formula & symmetry & case & expt. & theory & remark & result \\
\hline
Ni₂Co₃O₈ & Imm2 & - & - & r²SCAN & - & volume per atom 9.7 A^3/atom \\
Ta3Nb2Ge4 & P21/c & (10-1) surface & - & r²SCAN & - & electron work function 4.13 eV \\
Ag₇Zn₁₆InB₈O₃₂ & I4̄2m & - & - & r2SCANh & - & volume per atom 10.4 A^3/atom \\
Hg₂ZnTe₃ & Cc & V_Zn×, Zn-rich & - & r²SCAN & - & E_form 1.93 eV \\
LaPt₃ & Pm3̄m & - & - & r²SCAN & - & ΔH_f -0.89 eV per atom \\
fluorite ZrO₂ (211) surface & - & - & ZrO2 (amorphous): mean surface energy = 0.5 J/m² (surface in air, drop solution calorimetry) & r²SCAN & - & γ_surf 1.41 J/m² \\
LiGeTaO5 & C2/c & - & volume = 12.53 Å³/atom (293 K, diffraction) & r²SCAN & - & volume per atom 12.5 A^3/atom \\
BaSr3Zr4O12 & Pm & - & - & HSE & - & total magnetic moment per atom 0.00 μB per atom \\
Mg2Cd2Te3Se & C2 & - & - & HSE & - & calculated E_gap 2.32 eV \\
K6Si2O7 & P21/c & - & - & r2SCAN+rVV10 & - & ΔH_f -2.41 eV per atom \\
CdZnSe2 & P-4m2 & - & - & r2SCAN+rVV10 & - & theoretical density 5.51 g/cm3; energy above the convex hull of competing phases 14 meV/atom; atomisation energy per atom 2.86 eV per atom \\
Sr₂Al₆O₁₁ & Pnnm & Cuᵢ & - & r2SCAN, against HSE06's band edges & - & donor ionization energy 1.08 eV; depth of the defect's deepest level from the nearer band edge 1.41 eV; acceptor energy level E_A measured from the top of the valence band 4.85 eV \\
BiAuO₃ & Pnma & - & - & r2SCAN+rVV10 & - & rigidity modulus 30 GPa; elastic modulus (E) 79 GPa \\
ordered Bi₂Se₁.₅S₁.₅ & Pmc2₁ & - & - & r2SCAN+rVV10 & - & bulk modulus K 36 GPa \\
SrAg₃As₂ & C2/m & - & - & r2SCAN+rVV10 & - & ΔH_f -0.45 eV per atom \\
ordered Sr₀.₈₇₅Ca₀.₁₂₅ZrB₂O₆ & R3̄ & - & - & r2SCAN0 & - & ΔH_f -3.23 eV per atom \\
Rb₂NaCeF₆ & Fm3̄m & - & - & HSEsol & - & calculated E_gap 3.40 eV \\
Mg2MnWO6 & R3 & - & - & HSE & - & calculated min. direct gap 3.43 eV; theoretical density 5.86 g/cm3; energy above the convex hull of competing phases 16 meV/atom \\
RbZr5S8 & C2/m & (20-1) surface & - & the study of adsorption in HSE06 (starting from r2SCAN's structures) & - & H adsorption energy (HSE06) 0.22 eV \\
ThMn4Al8 & I4/mmm & - & - & r²SCAN & - & rigidity modulus 74 GPa; elastic modulus (E) 177 GPa \\
LaBi₃Te₆ & R3m & - & - & r²SCAN & - & rigidity modulus 13 GPa; elastic modulus (E) 33 GPa \\
Al₅C₃N & P6₃mc & - & density = 3.039 g/cm³ (X-ray density, X-ray diffraction) & r²SCAN & - & theoretical density 3.03 g/cm3; energy above the convex hull of competing phases 55 meV/atom; atomisation energy per atom 5.55 eV per atom \\
LaCoNi4 & Cmmm & - & - & r²SCAN & - & formation energy of the most stable exchange antisite pair 0.12 eV \\
ordered ZnTe₀.₅Se₀.₅ & I4̄2d & - & - & the study of doping limits (r2SCAN+rVV10, against HSE06's band edges) & - & n-type doping limit below the conduction band minimum 0.23 eV; p-type doping limit above the VBM -0.47 eV \\
NaPd₂Se₃ & P3̄m1 & - & - & r2SCAN+rVV10 & - & volume per atom 22.0 A^3/atom \\
PrCrO3 & Pnma & - & - & r2SCAN+rVV10 & - & ΔH_f -3.21 eV per atom \\
rock-salt MgSe & - & - & - & derived from HSE06, and from the study of doping limits (r2SCAN+rVV10, against HSE06's band edges) & - & energy span from the hole-doping limit to the electron-doping limit 3.14 eV \\
Ba₃Mn₂RuO₉ & R3̄m & - & - & r²SCAN & - & rigidity modulus 59 GPa; elastic modulus (E) 151 GPa \\
AgCuZnSnTe4 & I-4 & - & - & r2SCAN+rVV10 & - & bulk modulus K 50 GPa \\
Y₂CuSi & Amm2 & - & - & LDA & - & bulk modulus K 84 GPa \\
LaRh3Pb2 & P6/mmm & - & - & r²SCAN & - & bulk modulus K 124 GPa \\
Nd₂Fe₄Co₁₃ & R3m & - & - & r²SCAN & 4f levels left out & calculated E_gap 0.00 eV \\